DFT results

| formula | space group | case | theory | remark | result | experiment |
|---|---|---|---|---|---|---|
| ZnVAlO4 | Imma | - | SOGGA | - | D(E) averaged from about 0.4 eV below to about 0.4 eV above EF 0.358 states/eV per atom; electron spin polarization in an energy window around EF 99.51 %; maximum local spin moment 1.810 μB | - |
| copper germanide Cu₅Ge | #12 | - | r²SCAN+D3(BJ)-ATM | - | D(E) averaged from about 0.4 eV below to about 0.4 eV above EF 0.290 states/eV per atom | - |
| Ca4Au5In | P4/mmm | - | r2SCAN | - | D(E) averaged from about 0.2 eV below to about 0.2 eV above EF 0.546 states/eV per atom | - |
| intermetallic Ag₉Zn₂Al | #123 | Ag_Zn× defect, pure-element reservoirs, 24-atom supercell | r2SCAN | - | energy of formation 0.1 eV | - |
| Sc8GeAs5 | I-4 | Y substituting for Sc (site 2 of 2), 1 in 16 | PET-MAD-S 1.6 (machine-learned potential) | - | energy of substitution 0.0 eV | - |
| intermetallic HfPd₃ | #166 | - | PBEsol | - | mean atomic volume 15 Å³/atom | HfPd3 (P63/mmc): volume 15.57 Å³/atom (diffraction) |
| NbRu3 | I4/mmm | Ir substituting for Ru (site 2 of 2), 1 in 24 | HSE06 | - | D(E) averaged from about 0.4 eV below to about 0.4 eV above EF 0.750 states/eV per atom | - |
| epsilon-titanium monoxide | - | Ce_Ti defect (6-fold site), 11.1% Ce doping | r2SCAN | - | lattice constant a 5.089 Å; length of lattice vector c 2.978 Å; mean dopant-site bond length (CN = 6) 2.304 Å; per-atom volume change ΔV/V0 8.511 % | - |
| ordered Ba₀.₇₅Ca₀.₂₅ | #12 | La_Ca defect, 1 of 8 replaced | HSE06 | - | D(E) averaged from about 0.4 eV below to about 0.4 eV above EF 1.475 states/eV per atom | - |
| strontium tin selenide SrSn₂Se₃ | - | thin film exposing the (010) face, about 11 Å thick, orientation given in the ordered crystal's axes, with tellurium in place of the outermost selenium | HSE06 | - | ionisation energy 4.8 eV | - |
| intermetallic NbMo₃(0001) surface | #166 | 3.7 Å thick | optB88-vdW | - | D(E) averaged from about 0.2 eV below to about 0.2 eV above EF 0.958 states/eV per atom | - |
| intermetallic HfPtAl | #157 | V_Pt× defect (next to 6 Al and 3 Hf), supercell of 27 atoms | SCAN+rVV10 | - | D(E) averaged from about 0.4 eV below to about 0.4 eV above EF 0.454 states/eV per atom | - |
| Fe2PtNi4 | Cm | - | PET-OMat-S (machine-learned potential) | - | formation energy per atom -0.1 eV atom⁻¹ | - |
| Ti3Rh2In3 | P-62m | neutral Rh-on-Ti antisite, 24-atom cell | r2SCAN | - | D(E) averaged from about 0.4 eV below to about 0.4 eV above EF 0.648 states/eV per atom | - |
| magnesium zinc oxide MgZn₂O₃ | #164 | (112̄0) slab, 6.0 Å thick | r2SCAN | - | conduction band minimum below the vacuum level 3.9 eV | - |
| NbTaAlLaO₈ | #3 | - | TASK | doubtful | hole effective mass (harmonic mean over directions) 1.348 m0 | - |